{"compound": "Zn3Y2Sb4", "space_group": "P-43m", "system": "1 GPa", "method": "LDA", "theoretical direct gap Eg,dir [eV]": 1.107}
{"compound": "Sb2SeTe2", "system": "two-dimensional structure, uniaxial strain of +0.5% parallel to the shortest primitive vector", "method": "MACE-MPA-0 (machine-learned potential)", "strain-induced change in total energy [meV atom⁻¹]": 0.099, "in-plane uniaxial stress (+ tensile, − compressive) [N/m]": 0.201}
{"compound": "Cu3Ni9Eu2P7", "space_group": "P-6", "method": "PBE+U", "a [Å]": 9.198, "c [Å]": 3.771}
{"compound": "Nb2CrS6", "system": "two-dimensional structure", "method": "PBE", "remark": "doubtful", "density of states within about 0.2 eV of the Fermi energy [states/eV per atom]": 0.275}
{"compound": "zirconia (ZrO2)", "space_group": "Ccce", "system": "in the unit cell of TiO2", "method": "r2SCAN", "average nearest-neighbor distance ⟨dNN⟩ [Å]": 1.988, "mean distance between the zirconium site and the 6 closest atoms [Å]": 2.114}
{"compound": "AlGa2BN4", "space_group": "Pm", "method": "PET-OMat-S+D3(BJ) (machine-learned potential)", "average volume per atom [Å³ per atom]": 9.7}
{"compound": "SnTiS4", "system": "two-dimensional structure", "method": "rSCAN", "conduction band minimum below the vacuum level [eV]": 6.48}
{"compound": "RhRu11", "space_group": "Amm2", "system": "biaxially strained by +2.4% in the (010) plane, cell otherwise fixed", "method": "GFN1-xTB (tight binding)", "strain-induced change in total energy [meV atom⁻¹]": 24.25, "avg. in-plane stress (+ = tension) [GPa]": 10.49}
{"compound": "α-Ta2C", "space_group": "P-3m1", "system": "at 10 GPa", "method": "PBE", "(V − V0)/V0 [%]": -3.514}
{"compound": "Ga6Te3Se2S", "system": "sheet, +1% biaxial strain in its plane", "method": "HSE06@PBE", "remark": "doubtful", "valence band maximum below the vacuum level [eV]": 6.05}
{"compound": "MnNaAs", "space_group": "P4/nmm", "method": "r2SCAN", "maximum spin magnetic moment on a single atom [μ_B]": 4.022, "experiment": "ordered moment = 4.01 μB (PbFCl type, for Mn, extrapolated to 0 K)"}
{"compound": "A7 antimony", "system": "-1% (0001) biaxial strain", "method": "r2SCAN", "strain-induced change in total energy [meV atom⁻¹]": 1.885, "avg. in-plane stress (+ = tension) [GPa]": -0.990}
{"compound": "zinc selenide (ZnSe)", "method": "PET-MAD-S 1.6 (machine-learned potential)", "average volume per atom [Å³ per atom]": 22.7, "experiment": "volume = 22.55 Å³/atom (diffraction)"}
{"compound": "NiPtCoFe", "space_group": "Pmmm", "system": "biaxially strained by +1.6% in the (001) plane, cell otherwise fixed", "method": "SCAN", "density of states within about 0.2 eV of the Fermi energy [states/eV per atom]": 0.448, "mean magnitude of the group velocity on the Fermi surface [10⁵ m/s]": 4.841, "degree of spin polarisation around EF [%]": -34.08, "maximum spin magnetic moment on a single atom [μ_B]": 3.264}
{"compound": "Ga2PAs", "space_group": "R-3m", "system": "in the unit cell of Al2PAs", "method": "PBE+SOC", "density of states within about 0.2 eV of the Fermi energy [states/eV per atom]": 0.442, "mean magnitude of the group velocity on the Fermi surface [10⁵ m/s]": 8.256}
{"compound": "Sn3Ti2O10", "space_group": "Cmmm", "method": "HSE06", "theoretical energy band gap [eV]": 3.32}
{"compound": "Co2Mo", "space_group": "Fd-3m", "method": "PBEsol", "incompressibility [GPa]": 271}
{"compound": "Bi2SnZn", "space_group": "R3m", "method": "PET-MAD-S 1.6 (machine-learned potential)", "average volume per atom [Å³ per atom]": 34.6}
{"compound": "VMn2Hf", "space_group": "Fm-3m", "method": "r2SCAN", "remark": "doubtful", "elastic stiffness c12 [GPa]": 55.28, "elastic stiffness c44 [GPa]": 38.64, "maximum spin magnetic moment on a single atom [μ_B]": 3.054, "VRH Poisson's ratio": 0.302, "aggregate compressional wave velocity VP [km/s]": 3.614, "S-wave velocity of the polycrystalline material [km/s]": 1.925}
{"compound": "Al3B5As8", "space_group": "Pm", "method": "r2SCAN", "density of states within about 0.4 eV of the Fermi energy [states/eV per atom]": 0.214}
{"compound": "Al2CO", "space_group": "Ima2", "method": "PBE+D4", "remark": "doubtful: it includes the strain energy of another functional's geometry", "formation energy [eV atom⁻¹]": -1.24}
{"compound": "alpha-mercurous molybdate", "space_group": "C2/c", "system": "uniaxial strain ε = +2.4% along [001]", "method": "r²SCAN+rVV10", "a [Å]": 8.685, "cell length b [Å]": 11.48, "c [Å]": 5.013, "ρ [g/cm3]": 8.223, "average nearest-neighbor distance ⟨dNN⟩ [Å]": 1.914, "distance from oxygen to the closest atom in its first coordination shell [Å]": 1.747}
{"compound": "Hf4Se7Te", "space_group": "Pm", "system": "+2% (001) biaxial strain", "method": "PBE+D3(BJ)", "average volume per atom [Å³ per atom]": 25.6}
{"compound": "In2TeS", "space_group": "Ima2", "method": "SCAN", "remark": "doubtful: it includes the strain energy of another functional's geometry", "formation energy [eV atom⁻¹]": -0.42}
{"compound": "SnGeSSe", "space_group": "Pmc21", "method": "revPBE", "theoretical energy band gap [eV]": 0.70}
{"compound": "Pb2CGe", "space_group": "P-4m2", "method": "r2SCAN", "total density of states (TDOS) at EF [states/eV per atom]": 0.265, "mean magnitude of the group velocity on the Fermi surface [10⁵ m/s]": 4.394}
{"compound": "Al7Cu2Ru5", "space_group": "P4/mmm", "method": "PBE", "remark": "doubtful: it includes the strain energy of another functional's geometry", "formation energy [eV atom⁻¹]": -0.56}
{"compound": "SrHfZn2", "space_group": "P4/mmm", "system": "-1% uniaxial strain along [001]", "method": "SevenNet-0 (machine-learned potential)", "average volume per atom [Å³ per atom]": 23.1}
{"compound": "barium indate (Ba2In2O5)", "space_group": "Ima2", "system": "uniaxial strain ε = -1.5% along [100]", "method": "PBEsol", "remark": "doubtful", "reciprocal of the direction-averaged inverse hole effective mass [mₑ]": 0.721}
{"compound": "CdMgS2", "space_group": "R-3m", "system": "8 GPa", "method": "PBE+D3(BJ)", "average volume per atom [Å³ per atom]": 17.1}
{"compound": "Ge6TeS2Se3", "space_group": "Cm", "method": "PBEsol", "remark": "doubtful: it relaxed to a cell whose proportions differ from the given one's by over 8%", "formation energy [eV atom⁻¹]": -0.21}
{"compound": "In2NSb", "space_group": "P-4m2", "method": "PBE+D3(BJ)", "remark": "without LO-TO splitting", "highest-frequency Γ mode without LO–TO splitting [cm⁻¹]": 390}